Crystal; Space group; System; observed; Method; Remark; Highest-frequency Γ mode without LO–TO splitting [cm^-1]
fluorite cadmium(II) fluoride; Fm3̄m; +2.4% biaxial strain parallel to (001); unstrained CdF2 (Fm-3m): highest zone-centre phonon 315 cm⁻¹ (300 K, Raman scattering); PBEsol; without LO-TO splitting; 320
TiRhAl₂; P6̄m2; -; -; PET-MAD-S 1.6 (machine-learned potential); without LO-TO splitting; 350
TaMoCAs; P3m1; -; -; PBEsol; without LO-TO splitting; 558
Au2S; Pn-3m; +1% biaxial strain in the (001) plane; -; PBEsol; without LO-TO splitting; 410
2H-CuYO₂; P6₃/mmc; -; -; PBEsol; without LO-TO splitting; 730
HfMoC; P3m1; -; -; r²SCAN; without LO-TO splitting; 620
Al₄AsSb₃; P4̄m2; -; -; PBEsol; without LO-TO splitting; 345
RuAgRh₂; P3m1; -; -; SevenNet-0 (machine-learned potential); without LO-TO splitting; 223
α-magnesium metal; -; -; highest zone-centre phonon 7.23 THz, or 241 cm⁻¹ (hcp, 290 K, Γ3+ mode, from force-constant fit to measured phonon data); SevenNet-l3i5 (machine-learned potential); without LO-TO splitting; 213
TiCuAl2; P4/mmm; -; -; PBEsol; without LO-TO splitting; 297
KInSe₂; I4/mcm; -; -; PBEsol; without LO-TO splitting; 229
WC-type molybdenum monocarbide; -; at p = 5 GPa; -; PBEsol; without LO-TO splitting; 621